Calculated properties

r2SCAN meta-GGA predicts that ordered Cs₀.₅Rb₀.₅Br₂ [C2/m, #12] has a formation enthalpy of -1.5 eV per atom.

As measured, YVO4 (I41/amd) has a volume of 13.28 Å³/atom (diffraction). DFT (PBEsol) predicts that scheelite-type YVO4 [I41/a] has a volume of 12 Å3/atom.

HSE06 hybrid DFT predicts that ZnAgPd₂ [P4/mmm, #123] (cell parameters taken from Au₂AgZn) (remark: doubtful) has an avg. Fermi velocity vF of 12.02 10⁵ m/s.

HSE06 hybrid DFT predicts that AlZnCa₂ [Cmcm, #63] has a volume of 26 Å3/atom.

BEEF-vdW predicts that TaNbAgCl12 [P1] (remark: doubtful: the average over energy may be far from the value at the Fermi level itself, and can even change the other way) has a mean density of states in a window of roughly ±0.4 eV centred on EF of 0.224 states/eV per atom.

DFT (PBEsol) gives Hg6SSe2Te3 [Pm] a frequency of the lowest Γ-point optical mode (negative values denote imaginary frequencies) of 14.08 cm⁻¹.

r²SCAN+rVV10 gives lithium hexafluoroplumbate [P-31m, #162] (remark: doubtful) a hole effective mass mh* harmonically averaged over directions of 5.294 m0.

OFR2 gives BiFePbSrO₆ [F-43m, #216] (remark: not the ground state) a calculated Eg of 0.0 eV.

AM05 predicts that Na2LiI3Br6 [C2/m] has an ω_max(Γ) of the simulation cell of 232.1 cm⁻¹ and an alloy formation enthalpy from the R-3m parent compounds NaIBr₂ and LiIBr₂ of 0.138 meV atom⁻¹.

As measured, unstrained InSb (zincblende, F-43m) has a band gap of 0.17 eV (300 K). DFT-LDA gives indium antimonide-IV [Cmcm, #63] (uniaxially strained by +2.4% along [100], zero transverse strain) a calculated Eg of 0.0 eV.

DFT (PBEsol) gives ZnCo₂ZrHf [Imm2, #44] (uniaxial [010] strain of +1.5%) (remark: without LO-TO splitting) a highest Γ-point phonon frequency of 262 cm⁻¹.

Stillinger-Weber (force field) predicts that ordered HgS₀.₂₅Se₀.₅Te₀.₂₅ [R3m, #160] has a volume of 29 Å3/atom.

rVV10 predicts that WNi2Pd2 [Cm] has a mean density of states in a window of roughly ±0.4 eV centred on EF of 0.885 states/eV per atom.

DFT (PBEsol) predicts that K3TaTe4 [I-43m] (remark: doubtful) has a static relative permittivity of 10.

HSE06 hybrid DFT gives CaMo2O4 [I41/amd] (remark: without LO-TO splitting) a highest Γ-point phonon frequency of 604 cm⁻¹.

HSE12s predicts that AgAl7 [Pmmm] has a mean density of states in a window of roughly ±0.2 eV centred on EF of 0.341 states/eV per atom.